* Li4Au2Te3 in P-3m1, (01-14) surface: r²SCAN+D4 (remark: perhaps lowered by a distortion) surface energy σ 0.28 J/m2
* Cs3Al3OSe4S in P21/c, No. 14, (100)-oriented surface: DFT-r2SCAN E_vac − E_VBM 4.13 eV
* YTiTaO6 in P3, No. 143, (11-22)-oriented surface: DFT-r2SCAN surface energy σ 1.15 J/m2
* SiTe2O8 in C2, No. 5: Boltzmann equation in the hybrid HSE06 relative coherence contribution to the lattice thermal conductivity at room temperature (BTE, HSE06) 1.43 %, lattice thermal conductivity anisotropy ratio κ_max/κ_min at room temperature (BTE, HSE06) 1.98, lowest principal lattice thermal conductivity κ_lat at room temperature with the HSE06 hybrid functional 12.5 W/m·K, HSE06-BTE average phonon linewidth normalized by frequency at room temperature 0.74 %, orientationally averaged κph at room temperature from the BTE with HSE06 force constants 19.51 W/m·K
* SrAl2As2 in P63/mmc, No. 194, (21-30)-oriented surface: DFT-r2SCAN surface energy σ 0.81 J/m2
* Y2Ag7O2Br7Cl2 in I4/mmm, No. 139: DFT-r2SCAN calculated density 5.87 g/cc, decomposition energy (negative if stable) 46 meV per atom, cohesive energy per atom 3.60 eV/atom
* BiIn7Sb2Te6 in P3m1, No. 156: DFT-HSE06 calculated Eg 0.23 eV
* KCo2Al8Si in Cmmm, No. 65: DFT-r2SCAN calculated Eg 0.00 eV
* Cs3Cu5O4 in C2/m, No. 12: DFT-PBEsol V/N 24.5 Å³ per atom; vs experimental value: Cs3Cu5O4 (P21/c): volume = 23.04 Å³/atom (diffraction)
* half-Heusler TiFeSb, (110)-oriented surface: DFT-r2SCAN workfunction 4.12 eV
* SrPt2Si in R-3m, No. 166: anisotropic Eliashberg theory in r²SCAN Tc (anisotropic Eliashberg, r2SCAN) 1.6 K
* Fe9AsTe7 in P4mm: DFT-r2SCAN calculated density 5.97 g/cc, decomposition energy (negative if stable) 30 meV per atom, cohesive energy per atom 3.67 eV/atom